hexagonal-diamond Ge, uniaxially strained by +1% along [1-100] by vdW-DF3-opt2 (remark: without LO-TO splitting) => maximum zone-center phonon frequency (no LO-TO splitting) 285 1/cm; vs experiment: unstrained Ge (4-layer polytype, P63/mmc): highest zone-centre phonon 299 cm⁻¹ (powder, Raman)
CsSrGaCl6 (P312, #149) by r2SCAN meta-GGA (remark: without LO-TO splitting) => maximum zone-center phonon frequency (no LO-TO splitting) 273 1/cm